How well do first-principles methods describe CaCrO4·H2O (Pbca)?

Density
- calculated, PBE0: 2.79 g/cm³
- calculated, r2SCAN: 2.84 g/cm³
- experiment: 2.79 g/cm³
- experiment: 2.793 g/cm³ (single crystal)

Volume
- calculated, PBE0: 11.53 Å³/atom
- calculated, r2SCAN: 11.33 Å³/atom
- experiment: 11.57 Å³/atom (diffraction)